Computed values

We ran r²SCAN on Mn2CoGa (Imm2) and found that its high-frequency edge of the phonon DOS is 294 1/cm, its average phonon frequency is 191 1/cm, its Debye temperature from the first moment of the phonon density of states is 366 K, its width of the largest phonon bandgap is 0 1/cm, its energy of zero-point lattice vibrations is 35.5 meV per atom and its isochoric specific heat capacity (298 K) is 0.388 kJ/(kg K). We ran r²SCAN+U on AgCr3O8 (C2/m) and found that its high-frequency edge of the phonon DOS is 998 1/cm, its highest LO phonon frequency at Γ is 990 1/cm, its average phonon frequency is 402 1/cm, its Debye temperature from the first moment of the phonon density of states is 771 K, its width of the largest phonon bandgap is 302 1/cm and its energy of zero-point lattice vibrations is 74.7 meV per atom. When Li2U3O7(PO4)2 (I4_1/amd) is calculated with r²SCAN, the high-frequency edge of the phonon DOS is 1117 1/cm, the average phonon frequency is 417 1/cm, the Debye temperature from the first moment of the phonon density of states is 800 K, the width of the largest phonon bandgap is 175 1/cm, the energy of zero-point lattice vibrations is 77.6 meV per atom and the isochoric specific heat capacity (298 K) is 0.379 kJ/(kg K). When W2MoTe2S4 (P3m1) is calculated with r²SCAN+rVV10 (remark: has imaginary modes; may be too low, without LO-TO splitting), the high-frequency edge of the phonon DOS is 423 1/cm. When CeFeGe3 (I4mm) is calculated with r²SCAN, the high-frequency edge of the phonon DOS is 322 1/cm, the average phonon frequency is 159 1/cm, the Debye temperature from the first moment of the phonon density of states is 306 K, the width of the largest phonon bandgap is 43 1/cm, the energy of zero-point lattice vibrations is 29.6 meV per atom and the isochoric specific heat capacity (298 K) is 0.284 kJ/(kg K). When CuAl2AsSe2 (I-4m2) is calculated with r²SCAN, the high-frequency edge of the phonon DOS is 408 1/cm, the highest LO phonon frequency at Γ is 408 1/cm, the average phonon frequency is 204 1/cm, the Debye temperature from the first moment of the phonon density of states is 391 K, the width of the largest phonon bandgap is 102 1/cm and the energy of zero-point lattice vibrations is 37.9 meV per atom. We ran r²SCAN on diaspore-type GaO(OH) and found that its high-frequency edge of the phonon DOS is 3243 1/cm, its highest LO phonon frequency at Γ is 3243 1/cm, its average phonon frequency is 720 1/cm, its Debye temperature from the first moment of the phonon density of states is 1381 K, its width of the largest phonon bandgap is 1912 1/cm and its energy of zero-point lattice vibrations is 133.8 meV per atom. We ran r²SCAN on double perovskite NaLa2OsO6 and found that its high-frequency edge of the phonon DOS is 702 1/cm, its average phonon frequency is 309 1/cm, its Debye temperature from the first moment of the phonon density of states is 593 K, its width of the largest phonon bandgap is 40 1/cm, its energy of zero-point lattice vibrations is 57.5 meV per atom and its isochoric specific heat capacity (298 K) is 0.344 kJ/(kg K). When FeVO4·H2O (P-1) is calculated with r²SCAN+U, the high-frequency edge of the phonon DOS is 3590 1/cm, the highest LO phonon frequency at Γ is 3590 1/cm, the average phonon frequency is 675 1/cm, the Debye temperature from the first moment of the phonon density of states is 1295 K, the width of the largest phonon bandgap is 1818 1/cm and the energy of zero-point lattice vibrations is 125.5 meV per atom. We ran r²SCAN on Ba2Ir3O8 (C2/m) (remark: may be too low, without LO-TO splitting) and found that its high-frequency edge of the phonon DOS is 645 1/cm. When CaBiCuS3 (P2_1/m) is calculated with r²SCAN, the high-frequency edge of the phonon DOS is 293 1/cm, the highest LO phonon frequency at Γ is 289 1/cm, the average phonon frequency is 156 1/cm, the Debye temperature from the first moment of the phonon density of states is 300 K, the width of the largest phonon bandgap is 0 1/cm and the energy of zero-point lattice vibrations is 29.1 meV per atom. When Sr2RuO5 (Pnma) is calculated with r²SCAN (remark: has imaginary modes; may be too low, without LO-TO splitting), the high-frequency edge of the phonon DOS is 749 1/cm. We ran r²SCAN+rVV10 on SnGeO3 (R-3) and found that its high-frequency edge of the phonon DOS is 733 1/cm, its average phonon frequency is 375 1/cm, its Debye temperature from the first moment of the phonon density of states is 720 K, its width of the largest phonon bandgap is 28 1/cm, its energy of zero-point lattice vibrations is 69.8 meV per atom and its isochoric specific heat capacity (298 K) is 0.388 kJ/(kg K). We ran r²SCAN on L12 Ni3Ge and found that its high-frequency edge of the phonon DOS is 311 1/cm, its average phonon frequency is 194 1/cm, its Debye temperature from the first moment of the phonon density of states is 372 K, its width of the largest phonon bandgap is 0 1/cm, its energy of zero-point lattice vibrations is 36.0 meV per atom and its isochoric specific heat capacity (298 K) is 0.371 kJ/(kg K). When LiNbO2 (R3m) is calculated with r²SCAN, the high-frequency edge of the phonon DOS is 729 1/cm, the highest LO phonon frequency at Γ is 729 1/cm, the average phonon frequency is 390 1/cm, the Debye temperature from the first moment of the phonon density of states is 748 K, the width of the largest phonon bandgap is 6 1/cm and the energy of zero-point lattice vibrations is 72.5 meV per atom. We ran r²SCAN+rVV10 on rock-salt PbTe (Fm-3m) and found that its high-frequency edge of the phonon DOS is 124 1/cm, its highest LO phonon frequency at Γ is 118 1/cm, its average phonon frequency is 69 1/cm, its Debye temperature from the first moment of the phonon density of states is 132 K, its width of the largest phonon bandgap is 0 1/cm and its energy of zero-point lattice vibrations is 12.8 meV per atom. In the lab, it shows a zone-centre LO phonon of 114 cm⁻¹ (NaCl type, 300 K) and a Debye temperature of 125 K (cubic, single crystal). When BaGd2PdO5 (P4/mbm) is calculated with r²SCAN, the high-frequency edge of the phonon DOS is 697 1/cm, the average phonon frequency is 271 1/cm, the Debye temperature from the first moment of the phonon density of states is 520 K, the width of the largest phonon bandgap is 121 1/cm, the energy of zero-point lattice vibrations is 50.4 meV per atom and the isochoric specific heat capacity (298 K) is 0.296 kJ/(kg K). When Ba2CaTe3 (P-3m1) is calculated with r²SCAN+rVV10, the high-frequency edge of the phonon DOS is 200 1/cm, the highest LO phonon frequency at Γ is 200 1/cm, the average phonon frequency is 95 1/cm, the Debye temperature from the first moment of the phonon density of states is 182 K, the width of the largest phonon bandgap is 0 1/cm and the energy of zero-point lattice vibrations is 17.7 meV per atom. When Cu2MnTeO6 (R3) is calculated with r²SCAN+U (remark: has imaginary modes; may be too low, without LO-TO splitting), the high-frequency edge of the phonon DOS is 643 1/cm. When Ca3Co(SeO3)4 (I41/a) is calculated with r²SCAN+U, the high-frequency edge of the phonon DOS is 862 1/cm, the average phonon frequency is 342 1/cm, the Debye temperature from the first moment of the phonon density of states is 657 K, the width of the largest phonon bandgap is 158 1/cm, the energy of zero-point lattice vibrations is 63.7 meV per atom and the isochoric specific heat capacity (298 K) is 0.560 kJ/(kg K). We ran r²SCAN+rVV10 on Mn(SCN)2 (C2/m) and found that its high-frequency edge of the phonon DOS is 2193 1/cm, its highest LO phonon frequency at Γ is 2192 1/cm, its average phonon frequency is 469 1/cm, its Debye temperature from the first moment of the phonon density of states is 899 K, its width of the largest phonon bandgap is 1292 1/cm and its energy of zero-point lattice vibrations is 87.2 meV per atom. When Ba2RhTeO6 (R-3m) is calculated with r²SCAN, the high-frequency edge of the phonon DOS is 682 1/cm and the highest LO phonon frequency at Γ is 682 1/cm. When Ba3SeS2 (Immm) is calculated with r²SCAN+rVV10, the high-frequency edge of the phonon DOS is 242 1/cm, the highest LO phonon frequency at Γ is 242 1/cm, the average phonon frequency is 121 1/cm, the Debye temperature from the first moment of the phonon density of states is 232 K, the width of the largest phonon bandgap is 0 1/cm and the energy of zero-point lattice vibrations is 22.5 meV per atom. We ran r²SCAN+U on CsFeF3 (C2/c) and found that its high-frequency edge of the phonon DOS is 473 1/cm, its average phonon frequency is 200 1/cm, its Debye temperature from the first moment of the phonon density of states is 384 K, its width of the largest phonon bandgap is 0 1/cm, its energy of zero-point lattice vibrations is 37.2 meV per atom and its isochoric specific heat capacity (298 K) is 0.462 kJ/(kg K). When VAs (Cmcm) is calculated with r²SCAN, the high-frequency edge of the phonon DOS is 332 1/cm, the average phonon frequency is 206 1/cm, the Debye temperature from the first moment of the phonon density of states is 394 K, the width of the largest phonon bandgap is 0 1/cm, the energy of zero-point lattice vibrations is 38.2 meV per atom and the isochoric specific heat capacity (298 K) is 0.363 kJ/(kg K). When Co2Pd2O7 (Fd-3m) is calculated with r²SCAN+U (remark: may be too low, without LO-TO splitting), the high-frequency edge of the phonon DOS is 773 1/cm. When Ba2OTe (Cmcm) is calculated with r²SCAN+rVV10, the high-frequency edge of the phonon DOS is 376 1/cm, the highest LO phonon frequency at Γ is 367 1/cm, the average phonon frequency is 132 1/cm, the Debye temperature from the first moment of the phonon density of states is 254 K, the width of the largest phonon bandgap is 44 1/cm and the energy of zero-point lattice vibrations is 24.6 meV per atom. As measured, Ba2OTe (P4/nmm) has a Debye temperature of 158 K (calorimetric, T^3 term of heat capacity). We ran r²SCAN on YbRu2P2 (I4/mmm) and found that its high-frequency edge of the phonon DOS is 408 1/cm, its average phonon frequency is 227 1/cm, its Debye temperature from the first moment of the phonon density of states is 436 K, its width of the largest phonon bandgap is 72 1/cm, its energy of zero-point lattice vibrations is 42.3 meV per atom and its isochoric specific heat capacity (298 K) is 0.254 kJ/(kg K). We ran r²SCAN+U on Ba2SmMoO6 (P-1) and found that its high-frequency edge of the phonon DOS is 788 1/cm, its average phonon frequency is 270 1/cm, its Debye temperature from the first moment of the phonon density of states is 518 K, its width of the largest phonon bandgap is 67 1/cm, its energy of zero-point lattice vibrations is 50.2 meV per atom and its isochoric specific heat capacity (298 K) is 0.340 kJ/(kg K). We ran r²SCAN on Ba4RhSbO8 (Cmmm) and found that its high-frequency edge of the phonon DOS is 740 1/cm, its average phonon frequency is 272 1/cm, its Debye temperature from the first moment of the phonon density of states is 521 K, its width of the largest phonon bandgap is 8 1/cm, its energy of zero-point lattice vibrations is 50.5 meV per atom and its isochoric specific heat capacity (298 K) is 0.327 kJ/(kg K). We ran r²SCAN on Li7NbO6 (R3) and found that its high-frequency edge of the phonon DOS is 798 1/cm, its highest LO phonon frequency at Γ is 798 1/cm, its average phonon frequency is 415 1/cm, its Debye temperature from the first moment of the phonon density of states is 797 K, its width of the largest phonon bandgap is 39 1/cm and its energy of zero-point lattice vibrations is 77.2 meV per atom. We ran r²SCAN+rVV10 on In2BiAs (I-42d) (remark: may be too low, without LO-TO splitting) and found that its high-frequency edge of the phonon DOS is 214 1/cm.